Computed values

DFT-HSE06 run on LaBS3 (Pna2_1, orthorhombic) finished: calculated energy band gap = 3.5 eV [experiment: band gap 2.9 eV (powder, diffuse reflectance)]
DFT-HSE06 run on RbSc(SeO3)2 (P6_3mc, hexagonal) finished: calculated energy band gap = 5.9 eV [experiment: optical gap 4.9 eV (298 K, UV-vis diffuse reflectance)]
r²SCAN+rVV10 run on NaFeP (P4/nmm, tetragonal) finished: calculated energy band gap = 0.2 eV
DFT-r2SCAN run on Na2MnTeO6 (R3, rhombohedral) finished: calculated energy band gap = 2.8 eV
DFT-HSE06 run on Y7ScO12 (R-3, rhombohedral) finished: calculated energy band gap = 5.9 eV
DFT-HSE06 run on CuScPN3 (Cc) finished: calculated energy band gap = 2.4 eV
DFT-HSE06 run on NiSn(BO3)2 (R-3, rhombohedral) finished: calculated energy band gap = 5.2 eV
DFT-r2SCAN run on Mn6CoZnC2 (Fm-3m, cubic) finished: calculated energy band gap = 0.0 eV
DFT-PBE run on inverse perovskite La3SnN finished: calculated energy band gap = 0.0 eV
DFT-r2SCAN run on K2NaAgF6 (Fm-3m) finished: calculated energy band gap = 1.3 eV
DFT-HSE06 run on Er2Si2O7 (C2/m, monoclinic) (remark: 4f levels left out) finished: calculated energy band gap = 6.7 eV
DFT-HSE06 run on Os2HfSn (Fm-3m, cubic) finished: calculated energy band gap = 1.0 eV
DFT-HSE06 run on MnBeAs (P4/nmm, tetragonal) finished: calculated energy band gap = 0.0 eV
PBE0 run on BaCO3 (R-3c, rhombohedral) finished: calculated energy band gap = 6.8 eV
DFT-HSE06 run on Pt2SI2 (I41/amd) finished: calculated energy band gap = 1.9 eV
DFT-HSE06 run on Rb2Al2Se3S (P-1) finished: calculated energy band gap = 3.8 eV
DFT-HSE06 run on Ba3OsON4 (P6_3mc, hexagonal) finished: calculated energy band gap = 3.4 eV
DFT-PBE run on CaFeRh2B2 (Cmmm, orthorhombic) finished: calculated energy band gap = 0.0 eV
r²SCAN+U run on SrGd2Fe2O7 (I4/mmm, tetragonal) finished: calculated energy band gap = 2.4 eV
DFT-HSE06 run on arsenopyrite-type RuAsS finished: calculated energy band gap = 1.7 eV [experiment: optical gap 1.2 eV (arsenopyrite type, 298 K, approximate, diffuse reflectance)]
DFT-r2SCAN run on LiCu2PS4 (Pmn21) finished: calculated energy band gap = 1.8 eV
an optimally tuned hybrid with spin-orbit coupling run on chalcopyrite ZnGeN2 finished: calculated energy band gap = 3.2 eV [experiment: ZnGeN2 (Pna21): band gap 3.2 eV]
r²SCANh run on AgPS (I-4, tetragonal) finished: calculated energy band gap = 2.5 eV
DFT-r2SCAN run on NiSe (Pca2_1, orthorhombic) finished: calculated energy band gap = 0.1 eV